Relaxed structures from a DFT study of Co on Zn's site in ZnInGaO4 (R3m)

They can include metastable forms and reference structures, such as a clean host or a free molecule. Learned potentials proposed many of the starting structures, and made any amorphous part.

A periodic cell (CoGa9In9O36Zn8, charge +1, net moment 2 μB), relaxed in HSE06:
63
Lattice="-4.966 -8.6013 0 4.966 -8.6013 0 -1.6553 -4.7785 8.5883" pbc="T T T"
Co -0.002 -17.201 0.202
O -0.002 -15.315 0.51
O -3.327 -9.549 0.52
O 3.329 -9.544 0.511
O 1.647 -6.686 0.547
O -1.656 -12.415 0.559
O 1.645 -12.419 0.557
O -0.009 -9.562 0.559
O -1.65 -6.69 0.564
O 0.002 -3.828 0.564
O -0.001 -17.201 2.192
Ga 0.001 -15.255 2.528
O -1.649 -14.337 2.483
O 1.653 -14.332 2.482
Ga -1.651 -12.423 2.519
Ga 1.66 -12.426 2.54
O -3.319 -11.471 2.518
O 0.014 -11.476 2.541
O 3.307 -11.468 2.482
Ga -3.281 -9.574 2.522
Ga 0.001 -9.561 2.519
Ga 3.28 -9.576 2.527
O -1.657 -8.592 2.518
O 1.66 -8.605 2.483
Ga -1.652 -6.678 2.541
Ga 1.65 -6.687 2.519
O -0.002 -5.733 2.522
Ga -0.009 -3.832 2.541
O -1.613 -18.146 4.443
O 0.011 -15.334 4.443
O -3.358 -9.53 4.438
O -3.315 -15.289 4.467
O 1.702 -12.451 4.519
O -5.013 -12.441 4.517
O -1.66 -12.428 4.464
O 0.001 -9.551 4.464
O -1.664 -6.641 4.517
In -1.661 -14.341 5.517
In -3.318 -11.467 5.523
In -0.003 -11.466 5.522
In -1.66 -8.595 5.524
In 1.657 -8.594 5.516
In -0.005 -17.199 5.582
In 1.654 -14.337 5.612
In 3.312 -11.466 5.612
In 0.001 -5.734 5.604
O -1.665 -16.241 6.587
O -3.306 -13.372 6.591
O -0.017 -13.384 6.583
O -4.96 -10.508 6.604
O -1.671 -10.503 6.57
O 1.651 -10.495 6.583
O -3.311 -7.652 6.604
O -0.003 -7.652 6.591
O -1.66 -4.776 6.876
Zn -1.658 -16.246 8.563
Zn -3.293 -13.358 8.558
Zn -0.026 -13.366 8.562
Zn -4.94 -10.501 8.58
Zn -1.663 -10.509 8.555
Zn 1.629 -10.498 8.562
Zn -3.308 -7.675 8.581
Zn -0.01 -7.673 8.558

A periodic cell (CoGa9In9O36Zn8, charge +1, net moment 4 μB), relaxed in HSE06 with forces of up to 0.24 eV/Å left:
63
Lattice="-4.966 -8.6013 0 4.966 -8.6013 0 -1.6553 -4.7785 8.5883" pbc="T T T"
Co 0.004 -17.16 0.112
O -0.008 -15.356 0.485
O -3.385 -9.54 0.526
O 3.384 -9.529 0.521
O -1.663 -12.419 0.556
O 1.65 -12.419 0.555
O -0.008 -9.558 0.558
O -1.658 -6.698 0.56
O 1.653 -6.692 0.554
O 0.002 -3.832 0.561
O 0.003 -17.185 2.382
O -1.632 -14.344 2.471
O 1.635 -14.342 2.468
Ga -1.654 -12.423 2.523
Ga 1.656 -12.423 2.531
O -3.314 -11.46 2.503
O 0.005 -11.475 2.524
O 3.31 -11.458 2.482
Ga 0 -9.563 2.523
O -1.667 -8.607 2.498
O 1.668 -8.614 2.477
Ga -1.659 -6.689 2.531
Ga 1.658 -6.693 2.521
O -0.001 -5.74 2.511
Ga -0.002 -3.83 2.53
Ga 0 -15.28 2.58
Ga -3.306 -9.562 2.556
Ga 3.306 -9.561 2.555
O -1.629 -18.15 4.473
O -3.304 -15.29 4.463
O 0.006 -15.307 4.491
O -4.988 -12.43 4.488
O -1.663 -12.434 4.47
O 1.682 -12.444 4.49
O -3.338 -9.544 4.478
O -0.001 -9.548 4.469
O -1.669 -6.664 4.49
In -1.66 -14.337 5.546
In -3.317 -11.472 5.538
In -0.001 -11.471 5.524
In -1.659 -8.595 5.538
In 1.657 -8.593 5.53
In -0.005 -17.197 5.591
In 1.652 -14.332 5.588
In 3.311 -11.462 5.564
In 0.002 -5.733 5.554
O -1.668 -16.242 6.602
O -3.317 -13.38 6.599
O -0.009 -13.375 6.602
O -4.967 -10.513 6.608
O -1.662 -10.51 6.582
O 1.649 -10.503 6.585
O -3.308 -7.644 6.612
O -0.002 -7.642 6.589
O -1.653 -4.768 6.719
Zn -1.662 -16.245 8.571
Zn -3.303 -13.372 8.563
Zn -0.017 -13.372 8.57
Zn -4.932 -10.494 8.571
Zn -1.661 -10.518 8.562
Zn 1.613 -10.491 8.552
Zn -3.303 -7.667 8.58
Zn -0.013 -7.67 8.554

A periodic cell (CoGa9In9O36Zn8, charge +3), relaxed in HSE06 with forces of up to 0.13 eV/Å left:
63
Lattice="-4.966 -8.6013 0 4.966 -8.6013 0 -1.6553 -4.7785 8.5883" pbc="T T T"
Zn -3.22 -5.704 0.005
Zn -1.637 -2.961 0.007
Co 0 -17.202 0.165
O -0.013 -15.517 0.413
O -3.5 -9.447 0.424
O 3.499 -9.431 0.41
O -1.666 -12.408 0.553
O 1.641 -12.417 0.56
O -0.019 -9.557 0.553
O -1.633 -6.692 0.569
O 1.637 -6.68 0.552
O 0.012 -3.842 0.57
O 0 -17.204 2.233
O -1.597 -14.36 2.393
O 1.61 -14.36 2.402
O 3.309 -11.417 2.401
O 1.706 -8.639 2.394
Ga -1.646 -12.421 2.517
Ga 1.654 -12.424 2.539
O 0.014 -11.476 2.546
O -3.318 -11.419 2.451
Ga 0.002 -9.566 2.518
O -1.702 -8.619 2.451
Ga -1.657 -6.687 2.543
Ga 1.666 -6.696 2.511
O 0.001 -5.735 2.542
Ga -0.003 -3.823 2.543
Ga 0.001 -15.287 2.643
Ga -3.307 -9.559 2.647
Ga 3.307 -9.56 2.645
O -3.277 -15.311 4.439
O -1.685 -12.449 4.449
O -1.604 -18.144 4.508
O 0.013 -15.344 4.507
O 1.734 -12.469 4.51
O -5.023 -12.421 4.514
O -3.369 -9.523 4.515
O 0.006 -9.519 4.45
O -1.687 -6.642 4.514
In -1.663 -14.34 5.547
In -0.005 -11.465 5.482
In 1.656 -8.592 5.549
In 0.03 -5.751 5.517
In 1.641 -14.343 5.627
In -3.316 -11.473 5.558
In 3.31 -11.453 5.628
In -1.654 -8.593 5.558
In -0.007 -17.198 5.677
O -1.679 -16.232 6.609
O -3.328 -13.389 6.588
O -0.013 -13.367 6.588
O -4.967 -10.528 6.647
O -1.654 -10.512 6.566
O 1.638 -10.507 6.589
O -3.297 -7.635 6.648
O -0.001 -7.624 6.589
O -1.657 -4.777 6.944
Zn -3.253 -13.323 8.535
Zn -0.089 -13.317 8.54
Zn -1.659 -10.511 8.542
Zn 1.555 -10.468 8.541
Zn -0.022 -7.724 8.536
Zn -1.663 -16.243 8.569

A periodic cell (CoGa9In9O36Zn8, charge +2, net moment 1 μB), relaxed in HSE06:
63
Lattice="-4.966 -8.6013 0 4.966 -8.6013 0 -1.6553 -4.7785 8.5883" pbc="T T T"
Co -0.03 -17.183 0.202
O 0.047 -15.392 0.476
O -3.459 -9.478 0.475
O 3.429 -9.549 0.476
O 1.663 -6.695 0.544
O -1.667 -12.403 0.551
O 1.642 -12.416 0.559
O -0.024 -9.558 0.551
O -1.638 -6.686 0.566
O 0.004 -3.845 0.566
O -0.02 -17.188 2.208
O -1.619 -14.341 2.427
O 1.681 -8.631 2.425
O 1.647 -14.337 2.464
Ga -1.651 -12.416 2.516
Ga 1.659 -12.425 2.545
O 0.014 -11.476 2.543
O 3.309 -11.46 2.465
O -3.322 -11.438 2.476
Ga -0.004 -9.565 2.515
O -1.689 -8.608 2.473
Ga -1.649 -6.679 2.541
Ga 1.667 -6.697 2.511
O 0.01 -5.741 2.528
Ga -0.006 -3.835 2.542
Ga 0.012 -15.254 2.576
Ga -3.308 -9.56 2.581
Ga 3.287 -9.585 2.577
O -3.292 -15.302 4.448
O -1.613 -18.146 4.467
O 0.01 -15.333 4.466
O 1.713 -12.457 4.524
O -5.015 -12.438 4.517
O -1.674 -12.437 4.455
O -3.365 -9.526 4.467
O 0.001 -9.534 4.453
O -1.669 -6.641 4.516
In -1.663 -14.338 5.533
In -3.317 -11.472 5.54
In -0.004 -11.466 5.509
In -1.656 -8.595 5.54
In 1.654 -8.593 5.532
In -0.008 -17.197 5.615
In 1.648 -14.34 5.617
In 3.312 -11.459 5.618
In 0.015 -5.743 5.563
O -1.67 -16.238 6.595
O -3.322 -13.383 6.595
O -0.015 -13.381 6.592
O -4.96 -10.514 6.615
O -1.661 -10.509 6.569
O 1.649 -10.497 6.591
O -3.305 -7.649 6.615
O -0.003 -7.634 6.594
O -1.679 -4.763 6.936
Zn -1.66 -16.245 8.563
Zn -0.043 -13.361 8.559
Zn -3.29 -13.335 8.552
Zn -4.902 -10.485 8.58
Zn -1.647 -10.52 8.552
Zn 1.616 -10.484 8.558
Zn -3.301 -7.716 8.58
Zn -0.03 -7.69 8.552

A periodic cell (CoGa9In9O36Zn8, charge +2, net moment 3 μB), relaxed in HSE06 with forces of up to 0.12 eV/Å left:
63
Lattice="-4.966 -8.6013 0 4.966 -8.6013 0 -1.6553 -4.7785 8.5883" pbc="T T T"
Zn -3.272 -5.718 0
Zn -1.651 -2.91 0.001
Co -4.945 -8.614 0.201
O -0.014 -15.383 0.485
O -3.374 -9.52 0.478
O 3.381 -9.499 0.485
O 1.642 -6.683 0.543
O -1.658 -12.412 0.558
O 1.643 -12.418 0.557
O -0.013 -9.562 0.558
O -1.647 -6.69 0.564
O 0.004 -3.831 0.565
O 0.009 -17.207 2.219
O -1.633 -14.341 2.448
O 1.672 -8.618 2.449
O 1.638 -14.339 2.458
Ga -1.649 -12.421 2.519
Ga 1.658 -12.425 2.538
O -3.321 -11.451 2.497
O 3.305 -11.452 2.459
Ga 0.001 -9.564 2.519
O -1.676 -8.601 2.497
Ga -1.654 -6.678 2.536
Ga 1.657 -6.691 2.505
O -0.001 -5.734 2.539
Ga -0.009 -3.829 2.536
Ga -0.001 -15.256 2.562
O 0.016 -11.477 2.553
Ga -3.28 -9.575 2.582
Ga 3.28 -9.574 2.562
O -3.292 -15.302 4.446
O -1.608 -18.139 4.456
O 0.008 -15.343 4.455
O 1.722 -12.463 4.524
O -5.024 -12.437 4.52
O -1.672 -12.435 4.46
O -3.36 -9.529 4.473
O 0.001 -9.537 4.46
O -1.674 -6.633 4.52
In -1.661 -14.34 5.526
In -3.318 -11.471 5.542
In -0.005 -11.466 5.508
In -1.657 -8.593 5.543
In 1.656 -8.594 5.527
In 0.032 -5.752 5.533
In -0.005 -17.199 5.617
In 1.633 -14.349 5.597
In 3.312 -11.442 5.597
O -1.67 -16.238 6.592
O -3.322 -13.385 6.585
O -0.014 -13.382 6.581
O -4.969 -10.517 6.619
O -1.665 -10.507 6.569
O 1.65 -10.499 6.581
O -3.308 -7.64 6.619
O -0.001 -7.632 6.586
O -1.67 -4.77 6.956
Zn -3.273 -13.345 8.546
Zn -1.664 -10.508 8.549
Zn -0.012 -7.696 8.547
Zn -1.661 -16.244 8.562
Zn -0.043 -13.352 8.556
Zn 1.609 -10.491 8.555

A periodic cell (CoGa9In9O36Zn8, charge +3, net moment 4 μB), relaxed in DD-RSH-CAM with forces of up to 0.21 eV/Å left:
63
Lattice="-4.966 -8.6013 0 4.966 -8.6013 0 -1.6553 -4.7785 8.5883" pbc="T T T"
O -0.006 -15.472 0.44
O 3.463 -9.462 0.439
O -3.464 -9.469 0.454
O -1.67 -12.425 0.576
O 1.659 -12.427 0.567
O -0.007 -9.545 0.576
O -1.61 -6.664 0.623
O 1.607 -6.663 0.614
O 0 -3.876 0.623
O 0 -17.202 2.43
O -1.585 -14.363 2.437
O 1.587 -14.358 2.446
O 3.296 -11.397 2.447
O 1.715 -8.648 2.438
Ga -1.639 -12.421 2.522
Ga 1.648 -12.419 2.525
O 0.012 -11.475 2.529
O -3.306 -11.403 2.468
Ga 0.005 -9.573 2.522
O -1.71 -8.638 2.468
Ga 1.777 -6.76 2.524
Ga -1.771 -6.75 2.542
O -0.005 -5.731 2.545
Ga -0.006 -3.693 2.542
Ga -0.003 -15.312 2.634
Ga -3.329 -9.547 2.632
Ga 3.327 -9.544 2.635
O -3.331 -15.279 4.422
O -1.68 -12.445 4.448
O 0.006 -9.525 4.448
O -1.629 -18.139 4.525
O -0.004 -15.325 4.524
O -5.003 -12.464 4.459
O 1.717 -12.46 4.482
O -3.344 -9.538 4.525
O -1.64 -6.638 4.459
In -3.312 -11.473 5.532
In 0.003 -11.47 5.481
In -1.652 -8.597 5.532
In -0.006 -17.199 5.647
In -1.661 -14.33 5.554
In 1.628 -14.342 5.557
In 3.303 -11.442 5.558
In 1.648 -8.598 5.554
In 0.023 -5.747 5.583
O -1.648 -10.516 6.545
O -1.691 -16.226 6.602
O -3.324 -13.372 6.595
O -0.003 -13.357 6.584
O -4.967 -10.55 6.614
O 1.635 -10.521 6.584
O -3.279 -7.625 6.614
O -0.013 -7.637 6.595
O -1.645 -4.784 6.76
Zn -1.656 -10.513 8.485
Zn -1.665 -16.242 8.583
Zn -3.273 -13.341 8.57
Zn -0.046 -13.34 8.553
Zn -4.921 -10.501 8.582
Zn 1.597 -10.494 8.553
Zn -3.298 -7.69 8.582
Zn -0.015 -7.698 8.57
Co -1.655 -4.779 8.585

A periodic cell (CoGa9In9O36Zn8, charge +2, net moment 5 μB), relaxed in DD-RSH-CAM with forces of up to 0.20 eV/Å left:
63
Lattice="-4.966 -8.6013 0 4.966 -8.6013 0 -1.6553 -4.7785 8.5883" pbc="T T T"
Co -4.964 -8.602 0.019
Zn -3.267 -5.722 0.005
Zn -1.644 -2.911 0.007
O -0.006 -15.463 0.464
O -3.454 -9.474 0.479
O 3.456 -9.466 0.465
O -1.665 -12.415 0.565
O 1.65 -12.422 0.568
O -0.014 -9.554 0.565
O -1.644 -6.689 0.572
O 1.642 -6.682 0.562
O 0.004 -3.834 0.573
O 0 -17.203 2.414
O -1.611 -14.353 2.431
O 1.616 -14.354 2.447
O 3.307 -11.425 2.447
O 1.693 -8.631 2.432
Ga -1.649 -12.422 2.526
Ga 1.653 -12.423 2.532
O 0.009 -11.473 2.534
O -3.314 -11.429 2.473
Ga 0.001 -9.564 2.527
O -1.691 -8.618 2.474
Ga -1.66 -6.689 2.53
Ga 1.667 -6.697 2.512
O 0.002 -5.735 2.537
Ga -0.003 -3.819 2.531
Ga -0.003 -15.3 2.615
Ga -3.318 -9.553 2.624
Ga 3.317 -9.55 2.616
O -3.28 -15.308 4.445
O -1.634 -18.142 4.506
O -0.003 -15.319 4.503
O 1.714 -12.458 4.495
O -5.008 -12.425 4.495
O -1.676 -12.44 4.464
O -3.338 -9.541 4.517
O 0.004 -9.533 4.464
O -1.678 -6.652 4.494
In -1.659 -14.339 5.549
In 0 -11.469 5.502
In 0.031 -5.755 5.478
In -0.003 -17.198 5.622
In 1.628 -14.351 5.555
In -3.32 -11.471 5.552
In 3.31 -11.44 5.555
In -1.657 -8.589 5.552
In 1.653 -8.593 5.55
O -1.67 -16.239 6.603
O -3.332 -13.39 6.578
O -0.001 -13.372 6.584
O -4.979 -10.523 6.617
O -1.652 -10.513 6.568
O 1.65 -10.514 6.583
O -3.306 -7.629 6.62
O -0.002 -7.621 6.581
O -1.654 -4.78 6.809
Zn -1.662 -16.243 8.581
Zn -3.285 -13.348 8.558
Zn -0.045 -13.345 8.568
Zn -1.658 -10.512 8.557
Zn 1.602 -10.492 8.567
Zn -0.015 -7.684 8.562

A periodic cell (CoGa9In9O36Zn8, charge +1, net moment 4 μB), relaxed in DD-RSH-CAM with forces of up to 0.19 eV/Å left:
63
Lattice="-4.966 -8.6013 0 4.966 -8.6013 0 -1.6553 -4.7785 8.5883" pbc="T T T"
Zn -3.301 -5.728 0.004
Zn -1.657 -2.88 0.003
Co -4.947 -8.616 0.081
O -0.021 -15.38 0.525
O -3.378 -9.517 0.504
O 3.375 -9.494 0.523
O -1.658 -12.422 0.566
O 1.646 -12.42 0.564
O -0.004 -9.556 0.566
O -1.657 -6.693 0.57
O 1.644 -6.684 0.565
O 0.002 -3.819 0.569
O 0.011 -17.21 2.397
O -1.641 -14.341 2.483
O 1.637 -14.342 2.467
Ga -1.653 -12.422 2.524
Ga 1.654 -12.423 2.529
O 0.005 -11.471 2.527
O -3.313 -11.45 2.493
O 3.307 -11.448 2.466
Ga 0 -9.56 2.524
O -1.672 -8.608 2.495
O 1.667 -8.611 2.483
Ga -1.659 -6.686 2.53
Ga 1.654 -6.689 2.52
O -0.004 -5.731 2.525
Ga -0.005 -3.821 2.53
Ga -0.005 -15.286 2.554
Ga -3.301 -9.562 2.569
Ga 3.303 -9.556 2.556
O -1.634 -18.152 4.473
O -3.305 -15.295 4.462
O 0.005 -15.314 4.472
O -4.99 -12.423 4.485
O -1.665 -12.428 4.465
O 1.689 -12.443 4.485
O -3.331 -9.546 4.487
O -0.001 -9.548 4.466
O -1.667 -6.671 4.486
In -1.657 -14.336 5.535
In -3.315 -11.47 5.549
In -0.002 -11.468 5.523
In -1.656 -8.597 5.549
In 1.655 -8.599 5.536
In 0.005 -5.737 5.537
In -0.004 -17.2 5.59
In 1.651 -14.338 5.569
In 3.311 -11.464 5.571
O -1.666 -16.24 6.587
O -3.316 -13.381 6.581
O -0.004 -13.376 6.58
O -4.973 -10.517 6.604
O -1.658 -10.51 6.578
O 1.651 -10.511 6.581
O -3.31 -7.636 6.604
O -0.001 -7.638 6.581
O -1.648 -4.783 6.727
Zn -1.661 -16.244 8.574
Zn -3.289 -13.365 8.562
Zn -0.021 -13.361 8.569
Zn -1.664 -10.507 8.57
Zn 1.63 -10.506 8.571
Zn -0.002 -7.672 8.562

A periodic cell (CoGa9In9O36Zn8, net moment 3 μB), relaxed in DD-RSH-CAM with forces of up to 0.13 eV/Å left:
63
Lattice="-4.966 -8.6013 0 4.966 -8.6013 0 -1.6553 -4.7785 8.5883" pbc="T T T"
Co -0.003 -17.202 0.052
O -0.005 -15.259 0.57
O -1.658 -12.423 0.57
O 1.65 -12.421 0.565
O -3.285 -9.572 0.568
O -0.003 -9.556 0.571
O 3.28 -9.569 0.57
O -1.657 -6.691 0.566
O 1.653 -6.689 0.566
O -0.001 -3.822 0.566
O 0.002 -17.203 2.432
Ga 0 -15.283 2.525
O -1.659 -14.335 2.524
O 1.659 -14.334 2.508
Ga -1.656 -12.424 2.526
Ga 1.656 -12.424 2.526
O -3.312 -11.472 2.522
O 0.001 -11.469 2.512
O 3.311 -11.472 2.508
Ga -3.304 -9.561 2.523
Ga 0 -9.557 2.526
Ga 3.303 -9.561 2.525
O -1.652 -8.598 2.523
O 1.653 -8.598 2.524
Ga -1.654 -6.688 2.528
Ga 1.653 -6.688 2.528
O 0 -5.734 2.51
Ga -0.001 -3.825 2.528
O -1.644 -18.156 4.468
O -3.315 -15.289 4.479
O 0.003 -15.303 4.468
O -4.97 -12.425 4.478
O -1.654 -12.422 4.474
O 1.656 -12.425 4.475
O -3.323 -9.55 4.467
O -0.001 -9.559 4.475
O -1.657 -6.686 4.478
In -1.656 -14.334 5.53
In 1.658 -14.33 5.547
In -3.314 -11.467 5.531
In -0.001 -11.469 5.535
In 3.307 -11.473 5.546
In -1.659 -8.598 5.531
In 1.655 -8.6 5.53
In -0.003 -17.2 5.553
In -0.009 -5.729 5.552
O -1.661 -16.242 6.585
O -3.312 -13.375 6.583
O -0.006 -13.379 6.582
O -4.969 -10.51 6.586
O -1.662 -10.508 6.58
O 1.652 -10.507 6.582
O -3.314 -7.643 6.587
O -0.004 -7.646 6.583
O -1.661 -4.774 6.602
Zn 0.001 -19.109 8.581
Zn 1.651 -16.251 8.581
Zn -1.66 -16.245 8.58
Zn -3.306 -13.377 8.572
Zn -0.009 -13.379 8.574
Zn -1.659 -10.511 8.575
Zn 1.649 -10.506 8.574
Zn -0.001 -7.651 8.572

A periodic cell (CoGa9In9O36Zn8, charge -1), relaxed in DD-RSH-CAM with forces of up to 0.17 eV/Å left:
63
Lattice="-4.966 -8.6013 0 4.966 -8.6013 0 -1.6553 -4.7785 8.5883" pbc="T T T"
Zn -3.288 -5.724 0.011
Zn -1.65 -2.886 0.012
Co -4.933 -8.614 0.263
O -0.015 -15.331 0.531
O -3.317 -9.549 0.527
O 3.342 -9.519 0.533
O -1.652 -12.417 0.576
O 1.65 -12.418 0.577
O 0 -9.558 0.576
O -1.647 -6.69 0.581
O 1.656 -6.686 0.571
O 0.008 -3.824 0.581
O 0.019 -17.207 2.214
Ga 0.002 -15.254 2.544
O -1.651 -14.331 2.506
O 1.651 -14.33 2.479
Ga -1.65 -12.42 2.534
O -3.313 -11.462 2.518
O 0.011 -11.469 2.539
O 3.308 -11.46 2.478
Ga -3.277 -9.571 2.548
Ga 0.003 -9.556 2.534
Ga 3.283 -9.571 2.543
O -1.658 -8.594 2.516
O 1.658 -8.599 2.506
Ga 1.651 -6.682 2.537
O -0.002 -5.728 2.52
Ga 1.66 -12.422 2.552
Ga -1.652 -6.677 2.555
Ga -0.005 -3.824 2.555
O -1.608 -18.143 4.455
O -3.32 -15.281 4.484
O 0.015 -15.333 4.456
O -5.004 -12.435 4.523
O -1.658 -12.42 4.477
O 1.705 -12.447 4.521
O -3.346 -9.53 4.46
O -0.001 -9.548 4.476
O -1.661 -6.645 4.522
In -1.653 -14.34 5.524
In -3.313 -11.464 5.548
In 0.003 -11.464 5.535
In -1.655 -8.593 5.548
In 1.664 -8.594 5.523
In -0.001 -17.198 5.597
In 1.67 -14.331 5.637
In 3.318 -11.475 5.637
In -0.005 -5.727 5.633
O -1.66 -16.239 6.593
O -3.293 -13.373 6.597
O -0.01 -13.381 6.588
O -4.954 -10.505 6.618
O -1.661 -10.504 6.585
O 1.656 -10.495 6.588
O -3.307 -7.652 6.618
O 0.008 -7.656 6.598
O -1.635 -4.786 6.893
Zn -1.652 -16.245 8.576
Zn -3.28 -13.356 8.565
Zn -0.015 -13.364 8.566
Zn -1.656 -10.508 8.577
Zn 1.637 -10.501 8.565
Zn -0.002 -7.677 8.564

A periodic cell (CoGa9In9O36Zn8, charge -1, net moment 2 μB), relaxed in DD-RSH-CAM with forces of up to 0.16 eV/Å left:
63
Lattice="-4.966 -8.6013 0 4.966 -8.6013 0 -1.6553 -4.7785 8.5883" pbc="T T T"
Zn 0.002 -11.465 0.004
Zn -3.303 -5.726 0.003
Zn 0.001 -5.731 0.003
Zn -1.655 -2.871 0.003
Co 0 -17.198 0.07
O 0.002 -15.256 0.583
O -1.652 -12.423 0.58
O 1.657 -12.421 0.582
O -3.28 -9.571 0.581
O 0.004 -9.554 0.58
O 3.284 -9.571 0.582
O -1.652 -6.689 0.581
O 1.66 -6.688 0.576
O 0.004 -3.82 0.581
O 0.003 -17.199 2.421
Ga 0.005 -15.28 2.537
O -1.656 -14.331 2.531
O 1.665 -14.33 2.528
Ga -1.652 -12.422 2.542
Ga 1.661 -12.422 2.547
O -3.307 -11.472 2.53
O 0.005 -11.466 2.52
O 3.315 -11.472 2.528
Ga -3.298 -9.559 2.533
Ga 0.004 -9.554 2.542
Ga 3.307 -9.559 2.537
O -1.646 -8.595 2.531
O 1.656 -8.595 2.532
Ga -1.65 -6.686 2.546
Ga 1.658 -6.687 2.543
O 0.006 -5.732 2.519
Ga 0.003 -3.822 2.546
O -1.639 -18.154 4.479
O -3.312 -15.285 4.494
O 0.008 -15.3 4.479
O -4.965 -12.426 4.495
O -1.649 -12.419 4.491
O 1.659 -12.421 4.495
O 0.003 -9.557 4.491
O -3.319 -9.547 4.476
O -1.649 -6.683 4.495
In -1.653 -14.332 5.544
In -3.308 -11.465 5.548
In -1.653 -8.597 5.548
In 1.658 -8.597 5.545
In 0.004 -17.2 5.564
In 1.665 -14.33 5.562
In 0.003 -11.465 5.556
In 3.315 -11.472 5.562
In -0.003 -5.727 5.572
O -1.654 -16.242 6.601
O -3.302 -13.373 6.602
O -0.003 -13.379 6.598
O -4.96 -10.506 6.602
O -1.658 -10.506 6.601
O 1.658 -10.502 6.598
O -3.308 -7.646 6.602
O 0.003 -7.648 6.602
O -1.655 -4.773 6.625
Zn -3.312 -19.105 8.584
Zn -4.961 -16.252 8.586
Zn -3.3 -13.375 8.586
Zn -0.005 -13.377 8.584

A periodic cell (CoGa9In9O36Zn8, charge -1, net moment 4 μB), relaxed in DD-RSH-CAM with forces of up to 0.14 eV/Å left:
63
Lattice="-4.966 -8.6013 0 4.966 -8.6013 0 -1.6553 -4.7785 8.5883" pbc="T T T"
Co -0.003 -17.202 0.044
O -0.005 -15.262 0.564
O -1.657 -12.424 0.57
O 1.65 -12.422 0.566
O -3.287 -9.571 0.565
O -0.002 -9.557 0.57
O 3.282 -9.569 0.565
O -1.656 -6.691 0.567
O 1.654 -6.69 0.564
O 0 -3.823 0.567
O 0 -17.202 2.426
Ga 0 -15.283 2.525
O -1.658 -14.334 2.514
O 1.657 -14.333 2.503
Ga -1.657 -12.423 2.529
Ga 1.655 -12.424 2.53
O -3.313 -11.471 2.516
O 0.001 -11.468 2.506
O 3.309 -11.471 2.502
Ga -3.306 -9.56 2.525
Ga -0.001 -9.556 2.529
Ga 3.304 -9.561 2.525
O -1.655 -8.597 2.517
O 1.653 -8.599 2.514
Ga -1.655 -6.686 2.531
Ga 1.652 -6.688 2.528
O -0.001 -5.733 2.502
Ga -0.003 -3.824 2.531
O -1.644 -18.151 4.468
O -3.313 -15.29 4.475
O -0.001 -15.304 4.467
O -4.973 -12.427 4.481
O -1.655 -12.422 4.475
O 1.658 -12.426 4.481
O -3.324 -9.55 4.468
O -0.003 -9.559 4.475
O -1.657 -6.682 4.482
In -1.66 -14.335 5.532
In -3.314 -11.468 5.536
In -0.003 -11.467 5.541
In -1.658 -8.599 5.536
In 1.653 -8.597 5.532
In -0.002 -17.2 5.556
In 1.653 -14.336 5.551
In 3.311 -11.467 5.551
In 0 -5.734 5.556
O -1.66 -16.244 6.589
O -3.309 -13.375 6.588
O -0.008 -13.38 6.583
O -4.966 -10.509 6.591
O -1.661 -10.509 6.584
O 1.653 -10.505 6.582
O -3.313 -7.646 6.591
O -0.003 -7.649 6.587
O -1.659 -4.776 6.598
Zn -1.66 -16.245 8.581
Zn -3.306 -13.377 8.573
Zn -0.01 -13.378 8.571
Zn -4.963 -10.508 8.581
Zn -1.658 -10.512 8.576
Zn 1.649 -10.506 8.571
Zn -3.314 -7.651 8.581
Zn -0.001 -7.652 8.573

A periodic cell (CoGa9In9O36Zn8, charge +1, net moment 2 μB), relaxed in DD-RSH-CAM with forces of up to 0.23 eV/Å left:
63
Lattice="-4.966 -8.6013 0 4.966 -8.6013 0 -1.6553 -4.7785 8.5883" pbc="T T T"
Co 0 -17.188 0.19
O -0.001 -15.312 0.523
O -3.333 -9.55 0.531
O 3.339 -9.545 0.521
O -1.656 -12.415 0.571
O 1.646 -12.419 0.565
O -0.008 -9.561 0.571
O -1.651 -6.693 0.571
O 1.649 -6.688 0.557
O 0.003 -3.829 0.572
O -0.002 -17.197 2.198
Ga 0 -15.253 2.532
O -1.65 -14.336 2.485
O 1.652 -14.333 2.481
Ga -1.652 -12.423 2.523
Ga 1.66 -12.426 2.539
O -3.318 -11.47 2.521
O 0.013 -11.476 2.545
O 3.308 -11.467 2.482
Ga -3.283 -9.574 2.522
Ga 0.001 -9.561 2.522
Ga 3.28 -9.575 2.527
O -1.658 -8.595 2.52
O 1.66 -8.606 2.486
Ga -1.652 -6.679 2.541
Ga 1.649 -6.687 2.522
O -0.002 -5.734 2.523
Ga -0.008 -3.832 2.541
O -1.616 -18.145 4.438
O 0.008 -15.331 4.441
O -3.355 -9.533 4.436
O -3.313 -15.29 4.466
O 1.703 -12.452 4.514
O -5.013 -12.441 4.513
O -1.661 -12.431 4.466
O 0.002 -9.55 4.466
O -1.665 -6.643 4.513
In -1.659 -14.345 5.52
In -3.32 -11.466 5.524
In -0.002 -11.468 5.521
In -1.663 -8.596 5.524
In 1.662 -8.593 5.518
In -0.007 -17.198 5.574
In 1.649 -14.342 5.604
In 3.312 -11.459 5.601
In 0.003 -5.737 5.596
O -1.662 -16.243 6.58
O -3.309 -13.374 6.58
O -0.014 -13.384 6.574
O -4.964 -10.506 6.592
O -1.669 -10.505 6.559
O 1.652 -10.498 6.573
O -3.314 -7.651 6.593
O -0.004 -7.651 6.579
O -1.662 -4.775 6.858
Zn -1.658 -16.245 8.569
Zn -3.295 -13.364 8.562
Zn -0.022 -13.371 8.569
Zn -4.938 -10.499 8.583
Zn -1.662 -10.511 8.56
Zn 1.629 -10.496 8.567
Zn -3.308 -7.674 8.584
Zn -0.008 -7.673 8.561
